DFT results

[r²SCAN] SnCoY in Pnma: heat of formation = -0.5 eV per atom
[r2SCAN+rVV10] Sr2BaBN3 in P4mm: heat of formation = -1.1 eV per atom
[r²SCAN] MoLaO4Br in P-1: heat of formation = -2.7 eV per atom
[r²SCAN] Pb2Rh2La in P4/nmm: heat of formation = -0.5 eV per atom
[r2SCAN+U+rVV10] CoLi2O3 in C2/m: heat of formation = -1.7 eV per atom
[r2SCAN+U+rVV10] FeKBr3 in Pnma: heat of formation = -1.3 eV per atom
[HSEsol] CuBiTeBr2 in P-3m1: heat of formation = -0.5 eV per atom
[PBE] CsCl-type PdLi in Pm-3m: heat of formation = -0.4 eV per atom
[r²SCAN] Ba2PmNbO6 in I4/m: heat of formation = -3.3 eV per atom
[r2SCAN+rVV10] HfZrAsTe2 in R3m: heat of formation = -1.1 eV per atom
[r2SCAN+rVV10] Th2O3Se in P4/nmm: heat of formation = -3.8 eV per atom
[r²SCAN] Co3Ti3SiB2 in P-62m: heat of formation = -0.7 eV per atom
[r²SCAN] Al4NiFe4W in Pmmn: heat of formation = -0.3 eV per atom
[r2SCANh] PbTl2GeSe4 in I-42m: heat of formation = -0.5 eV per atom
[r2SCAN+U] RuMnCa2O6 in P21/c: heat of formation = -2.4 eV per atom
[r2SCAN+rVV10] NaC8 in P6/mmm: heat of formation = 0.0 eV per atom
[r2SCAN+rVV10] TaAu2I2F5 in P-1: heat of formation = -2.0 eV per atom
[r²SCAN] Rh6Gd2B in R3m: heat of formation = -0.6 eV per atom
[PBE] BiHoBa2O6 in Fm-3m: heat of formation = -2.4 eV per atom
[r2SCAN+U] AlMn15O24 in R-3: heat of formation = -2.1 eV per atom
[HSE06] ZnLi2O2 in Cm: heat of formation = -1.7 eV per atom
[HSEsol] KNaAl2S4 in I422: heat of formation = -1.4 eV per atom
[r²SCAN] Mo2TaB2 in P4/mbm: heat of formation = -0.5 eV per atom
[r2SCAN+rVV10] Zr2Se3I in P21/m: heat of formation = -1.4 eV per atom
[r2SCAN+U] Co3NiMgO8 in R3m: heat of formation = -1.3 eV per atom
[r²SCAN] α-MnS: heat of formation = -1.1 eV per atom; vs measured: formation enthalpy = -214 kJ/mol (298 K, thermochemical tables)
[r²SCAN] GaAuLa in Imm2: heat of formation = -0.9 eV per atom
[r²SCAN] Mo2ThCaO6 in Pmn21: heat of formation = -2.8 eV per atom
[r²SCAN] Ni2CeGeP in I4mm: heat of formation = -0.9 eV per atom
[r²SCAN] Th3C in P-3m1: heat of formation = -0.2 eV per atom
[r²SCAN] Pd3Sb in Pmmn: heat of formation = -0.4 eV per atom
[PBE] Rh2SmSi2 in I4/mmm: heat of formation = -1.1 eV per atom